r2SCAN+rVV10 predicts that the (0 0 1) surface of tetragonal BaMn₂As₂ (barium manganese arsenide) [I4/mmm] has a surface energy of 0.8 J/m².
the study of adsorption in HSE06 (starting from r2SCAN's structures) predicts that an ilmenite-type manganese metatitanate(0001) slab (slab: large) has an adsorption energy of OH by HSE06 of 0.70 eV.
the study of a defect (r2SCAN, against HSE06's band edges) predicts that Sn on In's site in In2SeS2 [Fddd] has a defect's formation energy in mid-gap, under the growth that favours it of -0.11 eV.
r2SCAN+rVV10 gives trigonal barium silicide a volume of 25 Å³ per atom. Experiment gives it a volume of 25.20 Å³/atom (diffraction).
r2SCAN gives orthorhombic calcium scandium gallium oxide (CaScGaO₄) [Pnma] a bulk modulus of 174 GPa.
HSE06 predicts that tetragonal sodium gallium telluride (NaGaTe₂) [I4/mcm] has a calculated band gap of 0.9 eV.
r2SCAN+rVV10 predicts that orthorhombic thallium titanium oxide (Tl₂TiO₅) [Pnma] has a density of 8.40 g/cm³, an energy above competing phases of 76 meV/atom and a cohesive energy of 4.72 eV/atom.
G0W0 with spin-orbit coupling predicts that orthorhombic AsON [I2₁2₁2₁] has a calculated band gap of 4.6 eV.
a search for surface states (r2SCAN) gives Sc4Sn3O12 [P-1] a calculated part of the gap that surface states fill of 0.31 eV, a calculated reach of filled surface states into the gap of 0.30 eV and a calculated reach of empty surface states into the gap of 0.02 eV.
r2SCAN, against HSE06's band edges gives a H interstitial in alpha-zirconium tungstate a defect's donor level, below the conduction-band bottom of 1.06 eV, a defect's acceptor level, above the valence-band top of 4.29 eV, a defect's deepest level, from the nearer band edge of 1.06 eV and a formation energy of interstitial H⁺ at the valence-band top, from H2 gas of -2.71 eV.
r2SCAN gives orthorhombic GdHfO₂N [Pnma] a density of 9.68 g/cm³, an energy above competing phases of 48 meV/atom and a cohesive energy of 7.22 eV/atom.
r2SCAN gives hexagonal lanthanum thorium germanide (La₃Th₂Ge₃) [P6₃/mcm] a shear modulus of 30 GPa and a Young's modulus of 77 GPa.
RPBE gives a rhombohedral CrSn₆Ge₆Te₁₃(314̄2) slab [R3] (slab: large) an adsorption energy of H by RPBE of 0.36 eV, an adsorption energy of CO by RPBE of -0.59 eV and an adsorption energy of H less that of CO by RPBE of 0.94 eV.
r2SCAN gives monoclinic lanthanum bismuth oxide (LaBiO₃) [C2/m] a net moment of 0.0 μB per atom.
r2SCAN predicts that monoclinic lithium copper aluminum sulfide (LiCuAl₂S₄) [P2₁] has an electrons' distance to the next band at their edge of 0.20 eV, a holes' least distance to the next band, among the states near their edge of 0.06 eV, a hole mass in the lightest direction of 1.38 mₑ, a hole mass in the heaviest direction of 12.74 mₑ, a distance from the holes' edge to the other spin's of 0.00 eV and a holes' distance to the next band at their edge of 0.20 eV.
r2SCAN gives rhombohedral LiPrCo₂₆Ni₁₄Al₄B₁₂ [R3m] a bulk modulus of 215 GPa.